First-principles data

Formula & Space group & Method & Least direct gap by evGW0 [eV] & measured \\
\hline
zinc-blende boron phosphide & F-43m, #216 & evGW0 from r2SCAN & 4.62 & BP (F-43m): smallest direct gap = 4.25 eV (film, photo- and electroreflectance) \\